{"formula": "RuRhCoAl3", "sg": "Amm2", "case": "(010) surface, 10.3 Å film", "xc": "DFT (PBE)", "work function [eV]": 4.57}
{"formula": "HfTiS2Se2", "sg": "P-3m1", "case": "Br-for-S substitution (Br_S), Br doping level: 25%", "xc": "vdW-DF-cx", "density of states within about 0.4 eV of the Fermi level [states/eV per atom]": 0.393}
{"formula": "TiTaC2", "sg": "P4/mmm", "xc": "optB88-vdW", "remark": "doubtful: it includes the strain energy of another functional's geometry", "formation energy [eV/atom]": -0.96}
{"formula": "CdZnSSe(11-20) slab", "sg": "P3m1", "case": "8.2 Å thick layer", "xc": "DFT (PBEsol)", "remark": "doubtful: it includes the strain energy of another functional's geometry", "surface energy [J/m2]": 0.26}
{"formula": "CaCuP", "sg": "P63/mmc", "xc": "DFT (PBE)", "lattice constant a [Å]": 4.039, "lattice constant c [Å]": 7.937, "experiment": "a = 4.06, c = 7.811 Å (powder XRD)"}
{"formula": "Sr2OS", "sg": "R-3m", "case": "(11-20) surface, 4.0 Å film", "xc": "DFT (LDA)", "electron affinity [eV]": 1.20}
{"formula": "2H-Ge", "xc": "rev-vdW-DF2", "volume [Å³/atom]": 24.2, "experiment": "Ge (Fd-3m): volume 22.63 Å³/atom (298 K, diffraction)"}
{"formula": "In5N2P3(100) slab", "sg": "Imm2", "case": "3.9 Å thick layer", "xc": "DFT (PBE)", "ionization potential [eV]": 5.46}